Simulation summary

| crystal | symmetry | measured | theory | result |
|---|---|---|---|---|
| Cu2CaO4 | No. 88 | - | r2SCAN meta-GGA | density 5.023 g/cm³; mean distance to the nearest neighbour 1.912 Å; lattice constant a 5.705 Å; lattice constant c 9.392 Å; mean distance from the Ca site to its 8 nearest neighbours 2.439 Å |
| AlTi2Si | No. 123 | - | r2SCAN meta-GGA | density 4.179 g/cm³; mean distance to the nearest neighbour 2.753 Å; lattice constant a 3.894 Å; lattice constant c 3.952 Å; mean distance from the Si site to its 12 nearest neighbours 2.767 Å |
| PtRh2Ir | No. 119 | - | r2SCAN meta-GGA | density 17.34 g/cm³; mean distance to the nearest neighbour 2.717 Å; lattice constant a 3.842 Å; lattice constant c 7.695 Å; mean distance from the Ir site to its 12 nearest neighbours 2.718 Å |
| chalcopyrite silver aluminum diselenide | - | density 5.07 g/cm³ (chalcopyrite, X-ray), a = 5.968 Å | r2SCAN meta-GGA | density 4.938 g/cm³; mean distance to the nearest neighbour 2.464 Å; lattice constant a 6.002 Å; lattice constant c 10.93 Å; mean distance from the Al site to its 4 nearest neighbours 2.397 Å |
| OsRbF6 | No. 166 | - | HSE06 hybrid DFT | density 4.570 g/cm³; mean distance to the nearest neighbour 2.024 Å; lattice constant a 7.879 Å; lattice constant c 7.901 Å |
| Al6GaAs5P2 | No. 160 | - | r2SCAN meta-GGA | density 3.575 g/cm³; mean distance to the nearest neighbour 2.418 Å; lattice constant a 3.973 Å; lattice constant c 68.12 Å; mean distance from the P site to its 4 nearest neighbours 2.401 Å |
| HfTaV2C4 | Cmmm | - | r2SCAN meta-GGA | density 10.09 g/cm³; mean distance to the nearest neighbour 2.170 Å; lattice constant a 6.205 Å; lattice constant b 8.722 Å; lattice constant c 3.099 Å; mean distance from the V site to its 6 nearest neighbours 2.189 Å |
| Ni3PdZn4As4 | P-43m | - | r2SCAN meta-GGA | density 7.562 g/cm³; mean distance to the nearest neighbour 2.448 Å; lattice constant a 5.701 Å; mean distance from Ni to its 8 nearest neighbours 2.440 Å; mean distance from Pd to its 8 nearest neighbours 2.558 Å |
| NbTa2C2Si | No. 107 | - | r2SCAN meta-GGA | density 9.954 g/cm³; mean distance to the nearest neighbour 2.262 Å; lattice constant a 3.082 Å; lattice constant c 17.80 Å; mean distance from the Nb site to its 5 nearest neighbours 2.196 Å |
| LiMgPdSn-type CoFeVSi | - | - | DFT (PBEsol) | density 7.384 g/cm³; mean distance to the nearest neighbour 2.419 Å; lattice constant a 5.586 Å; mean distance from the V site to its 8 nearest neighbours 2.419 Å |
| In6N2P2SbAs | P1 | - | r2SCAN meta-GGA | density 5.746 g/cm³; mean distance to the nearest neighbour 2.336 Å; lattice constant a 6.974 Å; lattice constant b 6.976 Å; lattice constant c 7.052 Å; mean distance from the In site to its first shell of neighbours 2.234 Å |
| KRb3N4F2 | No. 8 | - | r2SCAN meta-GGA | density 3.127 g/cm³; mean distance to the nearest neighbour 2.122 Å; lattice constant a 14.58 Å; lattice constant b 3.938 Å; lattice constant c 7.234 Å; β of the conventional cell 95.09 ° |